Calculated properties

pyrope garnet Al$_{2}$Mg$_{3}$Si$_{3}$O$_{12}$ | vdW-DF-cx | volume: 9.5 Å³ per atom [experiment: volume 9.40 Å³/atom (diffraction)]